PET-OMat-S (machine-learned potential) run on BaHgPbSe3 (P-6), at 8 GPa finished: volume per atom = 28.7 Å³ per atom
optB86b-vdW run on trigonal HfMoCN (No. 156), -1.2% (0001) biaxial strain finished: electronic DOS in a window of about ±0.2 eV centered on the Fermi energy = 0.794 states/eV per atom, Fermi velocity averaged over the Fermi surface = 2.876 10⁵ m/s
PBE run on SnSi11 (Cm), -1.5% uniaxial strain along [001] finished: hole conductivity effective mass (directional harmonic mean) = 0.213 m0, energy relative to the unstrained structure = 2.213 meV per atom, uniaxial tensile stress (negative in compression) = -2.224 GPa
PBEsol run on orthorhombic PtPdSi2 (No. 31), +2.4% axial strain along [100] at fixed cross-section finished: computed E_gap = 0.00 eV
PBE run on rock-salt NaF (No. 225) finished: volume per atom = 12.9 Å³ per atom; vs experiment: volume = 12.49 Å³/atom (341 K, diffraction)
HSE06@PBE run on cubic CaF2 (No. 225), -1% (001) biaxial strain finished: computed direct gap Eg,dir = 9.530 eV; vs experiment: unstrained CaF2 (fluorite, Fm-3m): smallest direct gap = 11.7 eV (single crystal, Γ15-Γ1 interband transition, above exciton peak, reflection spectra)
SCAN run on cubic PbF2 (No. 225), +2.4% (001) biaxial strain finished: hole conductivity effective mass (directional harmonic mean) = 3.247 m0, energy relative to the unstrained structure = 6.516 meV per atom, average in-plane stress (tensile positive) = 2.844 GPa
Stillinger-Weber (force field) run on monoclinic Cd6S5Se (No. 8), +3% biaxial strain parallel to (001), zero out-of-plane strain finished: energy relative to the unstrained structure = 19.52 meV per atom, average in-plane stress (tensile positive) = 3.922 GPa
LAK run on rhombohedral Ge3Si5 (No. 160) (remark: doubtful: it includes the strain energy of another functional's geometry) finished: E_f = 0.04 eV per atom
CHGNet 0.3.0 (machine-learned potential) run on rhombohedral Zn2ScAl3O8 (No. 166), +0.8% (0001) biaxial strain finished: energy relative to the unstrained structure = 1.029 meV per atom, average in-plane stress (tensile positive) = 1.956 GPa
GW (G0W0 from PBE) run on LiBaGaP2 (I-4m2) finished: computed E_gap = 0.93 eV
PBE run on rhombohedral CoNi3Si4 (No. 146), -3% (0001) biaxial strain finished: volume per atom = 10.9 Å³ per atom